Calculated properties

LiScSe2 in P4/mmm, no. 123; r²SCAN; magnetization M: 0.0 μB per atom
CuZnAl in P-62m, no. 189; PBE; average volume per atom: 14 Å3/atom
RbBa2Si2Cl in Cmmm, no. 65, wavelength: 633, thickness: 10; PBEsol; fraction of incident solar radiation absorbed by a flat surface: 63 %; luminous transmittance T_lum at a film thickness of 10 nm: 48 %; width of the photon-energy range with indefinite permittivity: 0.04 eV
Li8AlN in P3m1, no. 156, compare: mixture; PBEsol against the same mixture; PBEsol energy relative to the mixture of competing phases: 40 meV atom⁻¹
LiReO4 in I41/a, no. 88; r²SCAN; magnetization M: 0.0 μB per atom
PbCdI4 in P2/m, no. 10; vdW-DF-cx; magnetization M: 0.0 μB per atom
NiSb2 in Pa-3, no. 205; r²SCAN; magnetization M: 0.0 μB per atom
cubic antiperovskite Ba3BiN; r2SCAN+rVV10; magnetization M: 0.0 μB per atom
ordered Mg0.5Cd0.5Pd in Fm-3m, no. 225; r²SCAN; magnetization M: 0.0 μB per atom
LaHoZn2 in Fm-3m, no. 225; r²SCAN; density ρ: 7.43 g/cm^3; energy relative to competing phases: 30 meV atom⁻¹; DOS at EF: 1.06 per eV per atom
KZnAs in P-6m2, no. 187; r²SCAN; average volume per atom: 26 Å3/atom [experimental value: KZnAs (P63/mmc): volume = 26.43 Å³/atom (diffraction)]
Th2COF2 in R3m; HSE06; calculated minimum vertical gap between the valence and conduction bands: 3.26 eV; density ρ: 9.16 g/cm^3; energy relative to competing phases: -20 meV atom⁻¹
ScOBr in Pmmn, no. 59; r2SCAN, of the electrons alone, at long wavelengths; n_max − n_min: 0.214; refr. index: 1.943
InAl3(BO3)4 in R32; DD-r2SCANH with spin-orbit coupling; excess of the smallest direct bandgap over the fundamental bandgap at the DD-r2SCANH level: 0.08 eV
LiNi2Sn2 in P-6m2, no. 187; phonons alone in r2SCAN, at 300 K; electron MFP at room temperature from r²SCAN: 12.1 nm
PtBi2 in P-3m1, no. 164; PBEsol; ωln: 4.6 meV; intrinsic London penetration depth: 38 nm; superconducting coherence length in the clean limit: 153 nm; spread of SC gap Δ(k) over the FS: 27 %; λep⟨(ħω)²⟩: 55 meV²